DFT results

1. C3HfN3Nb5 in P3m1, No. 156: AM05 electronic density of states near the Fermi level (within about 0.4 eV) 0.341 states/eV per atom
2. CdCl2O2PbSr in Cm, No. 8, neutral Cd vacancy defect, supercell of 28 atoms: DFT-PBEsol total magnetization of the cell 0.000 μ_B, largest local magnetic moment (spin contribution) 0.322 μ_B
3. Pd2In in C2/m, (110) surface, 11.1 Å film: DFT-r2SCAN average nearest-neighbor distance ⟨d_NN⟩ 2.709 Å, slab thickness between the outermost nuclei 9.900 Å, minimum interatomic distance 2.624 Å
4. B3Cd5ClO9 in Cm, No. 8, neutral Cd vacancy defect (next to 2 Cl and 4 O), supercell of 36 atoms: WC total magnetization of the cell 2 μ_B, largest local magnetic moment (spin contribution) 0.158 μ_B
5. CCrMo in P3m1, No. 156, neutral Cr antisite on the Mo site, supercell of 27 atoms: DFT-PBEsol electronic density of states near the Fermi level (within about 0.4 eV) 0.742 states/eV per atom
6. In2PAs in P3m1: DD-r2SCANH computed largest energy gap near the Fermi level 0.876 eV, computed HOMO-LUMO energy gap ΔE_HL 0.876 eV
7. As2K4Zn in R-3m, No. 166: DFT-PBEsol cell volume per atom 35.6 Å3/atom [lab value: volume 36.67 Å³/atom (293 K, diffraction)]
8. NNbO3Zr in P2_1, No. 4, In-on-Zr substitution, substitution level 1/4: DFT-r2SCAN substitution energy E_sub 7.10 eV
9. Al3Pt2 in P-3m1, No. 164, Zr-on-Pt substitution, substitution level 1/18: AM05 (remark: doubtful: it includes the strain energy of another functional's geometry) substitution energy E_sub 4.44 eV
10. Mg5Hf3 in P4/mmm, (110) surface, 4.4 Å film: WC WF 3.06 eV
11. Au6InMg in P-6m2, No. 187: MS0 (remark: doubtful) electronic density of states near the Fermi level (within about 0.4 eV) 0.325 states/eV per atom
12. Br6InTlZr in R3, No. 146: DFT-HSE06 computed energy gap 3.10 eV
13. 1T-HfTe2 in P-3m1, Ge substituting for Te, 1 in 18: PET-OMat-S (machine-learned potential) (remark: doubtful: it includes the strain energy of another functional's geometry) substitution energy E_sub 2.40 eV
14. Nb2IrCo3 in P63/mmc: r2SCAN+rVV10 electronic density of states near the Fermi level (within about 0.4 eV) 1.232 states/eV per atom
15. scheelite O4TmV: DFT-r2SCAN largest local magnetic moment (spin contribution) 1.894 μ_B
16. Mg3Rh4Ti(10-10) slab in R-3m, No. 166, 3.8 Å thick film: DFT-r2SCAN computed energy gap 0.00 eV